Simulation summary

β′-lithium nickel phosphate by DFT-r2SCAN => volume 9.5 A^3/atom [experiment: LiNiPO4 (Pnma): volume = 9.81 Å³/atom (diffraction)]
CsKTlGa2 (I4/mmm) by DFT-r2SCAN => volume 33.4 A^3/atom
Hg2MoSe2 (P-3m1) by HSEsol => volume 21.7 A^3/atom
hexagonal InIrU (P-62m) by DFT-r2SCAN => volume 21.4 A^3/atom